## α-germanium selenide (space group #62), 2D sheet, 2 layers
HSE06@PBE results
computed smallest direct gap: 1.559 eV
expt.: GeSe (Pnma): smallest direct gap 1.52 eV (nanostructure, 4 layers, diffuse reflectance)